Computed values

Ca2AuO2Br (space group R-3m) was studied in BLYP (remark: without LO-TO splitting), where its top zone-centre optical mode equals 540 cm^-1.
LiMgInO3 (space group Imm2, no. 44) was studied in PET-OMat-S (machine-learned potential) (remark: without LO-TO splitting), where its top zone-centre optical mode equals 553 cm^-1.
Zn5S2SeTe2 (space group R3m, no. 160) (ε_[1-100] = +0.5%, uniaxial) was studied in Stillinger-Weber (force field) (remark: without LO-TO splitting), where its top zone-centre optical mode equals 440 cm^-1.
delta-Sb2Te (+2% biaxial strain parallel to (0001)) was studied in BEEF-vdW (remark: without LO-TO splitting), where its top zone-centre optical mode equals 161 cm^-1. When Sb2Te (P-3m1) is measured, the highest zone-centre phonon is 162 cm⁻¹ (film, Raman at room temperature).
AlSiTe (space group R-3m, no. 166) was studied in r2SCAN+rVV10 (remark: without LO-TO splitting), where its top zone-centre optical mode equals 487 cm^-1.
Within DFT-LDA, CaCu (space group Cmcm, no. 63) (keeping the CaAu lattice) (remark: without LO-TO splitting) is found to have a top zone-centre optical mode of 195 cm^-1.
NbIrCo2 (space group P4/mmm, no. 123) (-1.6% biaxial strain parallel to (110)) was studied in GGA-PBEsol (remark: without LO-TO splitting), where its top zone-centre optical mode equals 252 cm^-1.
RbRaF6 (space group Pm-3, no. 200) (ε_[001] = -1%, uniaxial) was studied in r²SCAN (remark: without LO-TO splitting), where its top zone-centre optical mode equals 314 cm^-1.
HfZrSnS6 (space group P312) was studied in rVV10 (remark: without LO-TO splitting), where its top zone-centre optical mode equals 317 cm^-1.
Ba4SSe3 (space group Cmmm) (-2.4% biaxial strain in the (100) plane) was studied in r²SCAN (remark: without LO-TO splitting), where its top zone-centre optical mode equals 191 cm^-1.
Ba2SrW2O9 (space group R-3m) was studied in GGA-PBEsol (remark: without LO-TO splitting), where its top zone-centre optical mode equals 871 cm^-1.
Within r²SCAN, BaPtZnIn (space group R3m, no. 160) (remark: without LO-TO splitting) is found to have a top zone-centre optical mode of 183 cm^-1.
GaBrI2 (space group C2/m, no. 12) (pressure: 4.5 GPa) was studied in rVV10 (remark: without LO-TO splitting), where its top zone-centre optical mode equals 281 cm^-1.
ordered Hg0.5Zn0.5Se (space group R3m, no. 160) was studied in GGA-PBEsol (remark: without LO-TO splitting), where its top zone-centre optical mode equals 208 cm^-1.
MgSi4 (space group I4/m, no. 87) was studied in MACE-MPA-0 (machine-learned potential) (remark: without LO-TO splitting), where its top zone-centre optical mode equals 234 cm^-1.
Within r²SCAN, rhombohedral barium titanate (pressure: 10 GPa) (remark: doubtful: two programs disagree under PBEsol; without LO-TO splitting) is found to have a top zone-centre optical mode of 510 cm^-1. Measurements on BaTiO3 (R3m) at ambient pressure find a highest zone-centre phonon of 522 cm⁻¹ (single crystal, Raman scattering).
Within PET-MAD-S 1.6 (machine-learned potential), ordered In0.8Ga0.2P (space group I-4, no. 82) (remark: without LO-TO splitting) is found to have a top zone-centre optical mode of 346 cm^-1.
Within r²SCAN, Mo2Cr3Fe (space group R-3m, no. 166) (ε_[11-20] = +3%, uniaxial) (remark: without LO-TO splitting) is found to have a top zone-centre optical mode of 367 cm^-1.
Y4Se3SCl4 (space group Fmm2, no. 42) (applied [100]–[001] shear of +1.5%) was studied in r2SCAN+D3(BJ) (remark: without LO-TO splitting), where its top zone-centre optical mode equals 281 cm^-1.
Within PET-OMAD-S (machine-learned potential), LaIrGaN (space group P4/nmm) (remark: without LO-TO splitting) is found to have a top zone-centre optical mode of 634 cm^-1.
Within r²SCAN, Mg2Hg3S4Te (space group R3m, no. 160) (remark: without LO-TO splitting) is found to have a top zone-centre optical mode of 361 cm^-1.
Sr2PdSe (space group R-3m, no. 166) was studied in MACE-MPA-0 (machine-learned potential) (remark: without LO-TO splitting), where its top zone-centre optical mode equals 143 cm^-1.
Within GGA-PBEsol, Au2CdSiSe2Te2 (space group C2, no. 5) (remark: without LO-TO splitting) is found to have a top zone-centre optical mode of 385 cm^-1.
Within GGA-PBEsol, In2BNP2 (space group Cm, no. 8) (ε_[001] = -2.25%, uniaxial) (remark: without LO-TO splitting) is found to have a top zone-centre optical mode of 943 cm^-1.
Within GGA-PBEsol, NiPtPd8Bi2 (space group C2/m, no. 12) (pressure: 1.5 GPa) (remark: without LO-TO splitting) is found to have a top zone-centre optical mode of 207 cm^-1.
Within r²SCAN, K3TaSe3S (space group Cm, no. 8) (remark: without LO-TO splitting) is found to have a top zone-centre optical mode of 431 cm^-1.
Within BEEF-vdW, AsF3 (space group Ama2) (remark: without LO-TO splitting) is found to have a top zone-centre optical mode of 643 cm^-1.
Within GGA-PBEsol, MgCdZn3Se5 (space group Imm2, no. 44) (remark: without LO-TO splitting) is found to have a top zone-centre optical mode of 325 cm^-1.
CsAlSeS (space group Ama2, no. 40) (ε_[001] = -0.5%, uniaxial) was studied in r²SCAN (remark: without LO-TO splitting), where its top zone-centre optical mode equals 501 cm^-1.
ZrS3 (zirconium trisulfide) (space group P21/m, no. 11) (uniaxial [100] strain of +2%, laterally clamped) was studied in DFT-LDA (remark: without LO-TO splitting), where its top zone-centre optical mode equals 514 cm^-1. Experimentally, unstrained ZrS3 (ZrSe3 type, P21/m) has a highest zone-centre phonon of 530 cm⁻¹ (Ag mode, S-S pair stretch, Raman).
Within r²SCAN, Na2Rh (space group Fm-3m, no. 225) (remark: doubtful; without LO-TO splitting) is found to have a top zone-centre optical mode of 145 cm^-1.
Y3CoNi2 (space group P4/mmm) was studied in HSE (remark: without LO-TO splitting), where its top zone-centre optical mode equals 172 cm^-1.